In experiments on Mn2CaSb2 (trigonal CaAl2Si2-type, P-3m1), the ordered moment is 2.8 μB (for Mn, neutron diffraction). With MS0, we obtain for Mn₂CaSb₂ (P2₁/m) a DOS within ~0.2 eV of E_F of 0.470 states/eV per atom, a degree of spin polarisation around E_F of -1.52 % and a maximum spin magnetic moment on a single atom of 3.280 μB.